Calculated properties

With DD-RSH-CAM with spin-orbit coupling, we obtain for ε-gallium monoselenide a theoretical band gap of 2.18 eV. Measurements on it find a band gap of 2.0 eV (300 K). Calculations on hexagonal BP (boron monophosphide) (No. 186) with hybrid DFT (HSE06) yield a theoretical band gap of 2.07 eV. When BP (zinc blende, F-43m) is measured, the band gap is 2.0 eV.